Benchmark for Ca2N (R-3m)

Lattice constant c
- calculated, LDA: 18.77 Å
- calculated, OFR2: 19.05 Å
- calculated, optB88-vdW: 18.96 Å
- calculated, PBE0: 19.36 Å
- calculated, r2SCAN+rVV10: 19.21 Å
- calculated, B3LYP: 19.4 Å
- calculated, r²SCAN: 19.3 Å
- calculated, GGA-PBEsol: 19.05 Å
- calculated, LAK: 19.36 Å
- calculated, vdW-DF-cx: 19.01 Å
- calculated, GGA-PBE: 19.25 Å
- calculated, MS2: 19.21 Å
- calculated, r2SCANh: 19.34 Å
- calculated, PBE+D3: 18.78 Å
- lab: 18.972 Å (298 K, diffraction)
- lab: 19.1 Å (powder diffraction)

Volume
- calculated, vdW-DF-cx: 23.22 Å³/atom
- calculated, r2SCAN+rVV10, at 300 K with vibrations: 23.97 Å³/atom
- calculated, revTPSS: 23.92 Å³/atom
- calculated, PBE0: 24.12 Å³/atom
- calculated, GGA-PBEsol: 23.2 Å³/atom
- calculated, vdW-DF2: 24.43 Å³/atom
- calculated, r2SCAN+rVV10: 23.68 Å³/atom
- calculated, GGA-PBE: 24.07 Å³/atom
- calculated, PET-MAD-S 1.6 (machine-learned potential): 23.84 Å³/atom
- calculated, r²SCAN: 23.97 Å³/atom
- calculated, r2SCAN0: 24.08 Å³/atom
- calculated, vdW-DF3-opt2: 23.16 Å³/atom
- calculated, RPBE: 25.02 Å³/atom
- calculated, rev-vdW-DF2: 23.31 Å³/atom
- lab: 24.02 Å³/atom (298 K, diffraction)

Plasma energy
- calculated, r2SCAN, from the optical spectrum: 2.82 eV
- calculated, r2SCAN+rVV10: 2.82 eV
- calculated, GGA-PBEsol: 2.69 eV
- calculated, r²SCAN: 2.82 eV
- calculated, r2SCAN+rVV10, from the optical spectrum: 2.82 eV
- calculated, PBE+D3(BJ): 2.666 eV
- calculated, GGA-PBE: 2.652 eV
- calculated, revPBE: 2.745 eV
- calculated, WC: 2.771 eV
- calculated, LDA: 2.748 eV
- calculated, r2SCAN+rVV10, from the Fermi surface: 2.82 eV
- lab: 2.78 eV (Drude-Lorentz fit to reflectivity)